Calculated properties

1. La<sub>3</sub>YIn<sub>4</sub>O<sub>12</sub> (#6): HSE06 hole effective mass (harmonic mean over directions) 0.997 m₀, energy of mixing ΔE<sub>mix</sub> (reference states: LaInO<sub>3</sub> and YInO<sub>3</sub>, both in space group Pnma) 5.975 meV atom⁻¹
2. Sr<sub>4</sub>SeSBr<sub>4</sub> (#12): r²SCAN+D3(BJ) hole effective mass (harmonic mean over directions) 1.057 m₀, highest phonon frequency at q = 0 for the cell used in the calculation 212.4 1/cm, energy of mixing ΔE<sub>mix</sub> (reference states: Sr<sub>2</sub>SeBr<sub>2</sub> and Sr<sub>2</sub>SBr<sub>2</sub>, both in space group R-3m) 2.412 meV atom⁻¹
3. BiCrO<sub>3</sub> (#167): HSE06 (remark: not the ground state) hole effective mass (harmonic mean over directions) 1.502 m₀, largest local magnetic moment (spin contribution) 2.429 Bohr magnetons; vs expt.: BiCrO3 (C2/c): ordered moment = 2.55 μB (for Cr, by neutron diffraction)
4. Ba<sub>2</sub>SbAsO<sub>6</sub> (#225): LDA hole effective mass (harmonic mean over directions) 0.557 m₀, Voigt–Reuss–Hill shear modulus 79.46 GPa, isotropic Young's modulus in the Voigt–Reuss–Hill (VRH) scheme 204.0 GPa, highest phonon frequency at q = 0 for the cell used in the calculation 559.2 1/cm, ν (Hill average) 0.284, longitudinal sound velocity v<sub>l</sub> (polycrystalline) 6.152 km s⁻¹
5. RbLiTe (#187): WC hole effective mass (harmonic mean over directions) 0.633 m₀
6. In2H2O2SeS (Pm): HLE16 (remark: doubtful) hole effective mass (harmonic mean over directions) 0.778 m₀
7. Ba<sub>2</sub>SrV<sub>2</sub>O<sub>8</sub> (#166): r2SCAN hole effective mass (harmonic mean over directions) 2.585 m₀, highest phonon frequency at q = 0 for the cell used in the calculation 902.6 1/cm
8. Cs<sub>2</sub>Rb<sub>3</sub>H<sub>5</sub> (#12): r²SCAN+D4 (remark: doubtful) hole effective mass (harmonic mean over directions) 1.196 m₀
9. Al<sub>2</sub>PAs (#122): r2SCAN hole effective mass (harmonic mean over directions) 0.318 m₀
10. SrPb<sub>2</sub>O<sub>2</sub>F<sub>2</sub> (#12): LDA (remark: doubtful) hole effective mass (harmonic mean over directions) 1.714 m₀
11. KRbGeAs2 (Ima2): r2SCAN hole effective mass (harmonic mean over directions) 1.014 m₀, highest phonon frequency at q = 0 for the cell used in the calculation 271.9 1/cm, energy of mixing ΔE<sub>mix</sub> (reference states: Rb<sub>2</sub>GeAs<sub>2</sub> and K<sub>2</sub>GeAs<sub>2</sub>, both in space group Ibam) 3.369 meV atom⁻¹
12. AlAsO4 (F-43m): BLYP (remark: doubtful) hole effective mass (harmonic mean over directions) 1.851 m₀
13. RbKBaSrBr<sub>6</sub> (#146): PBEsol (remark: doubtful) hole effective mass (harmonic mean over directions) 1.346 m₀
14. Ag<sub>4</sub>C<sub>2</sub>S<sub>3</sub>O<sub>3</sub> (#6): BEEF-vdW (remark: doubtful: it relaxed to a cell whose proportions differ from the given one's by over 8%) hole effective mass (harmonic mean over directions) 1.514 m₀, energy of mixing ΔE<sub>mix</sub> (reference states: Ag<sub>2</sub>CO<sub>3</sub> and Ag<sub>2</sub>CS<sub>3</sub>, both in space group P21/m) -28.82 meV atom⁻¹
15. AlVO<sub>4</sub> (#13): TASK (remark: doubtful) hole effective mass (harmonic mean over directions) 1.089 m₀
16. Na<sub>2</sub>MoO<sub>2</sub>Te<sub>2</sub> (#15): HSE06 (remark: doubtful) hole effective mass (harmonic mean over directions) 1.104 m₀
17. In<sub>2</sub>WO<sub>6</sub> (#162): PBEsol (remark: doubtful) hole effective mass (harmonic mean over directions) 1.087 m₀
18. Cs<sub>2</sub>ZnO<sub>2</sub> (#139): r2SCAN (remark: doubtful) hole effective mass (harmonic mean over directions) 2.002 m₀
19. Sn<sub>3</sub>GeS<sub>4</sub> (#6): r²SCAN+rVV10 hole effective mass (harmonic mean over directions) 0.407 m₀
20. Mg4ZnCdSe6 (C2/m): WC hole effective mass (harmonic mean over directions) 0.693 m₀
21. MgHgO<sub>2</sub> (#166): PBEsol hole effective mass (harmonic mean over directions) 1.297 m₀, Voigt–Reuss–Hill shear modulus 29.42 GPa, isotropic Young's modulus in the Voigt–Reuss–Hill (VRH) scheme 80.60 GPa, C11 143.8 GPa, C12 48.10 GPa
22. Ba3SSe2 (Immm): LDA hole effective mass (harmonic mean over directions) 0.464 m₀
23. GaAl<sub>5</sub>As<sub>5</sub>Sb (#156): r2SCAN hole effective mass (harmonic mean over directions) 0.287 m₀
24. InGaS<sub>2</sub> (#31): TM hole effective mass (harmonic mean over directions) 0.826 m₀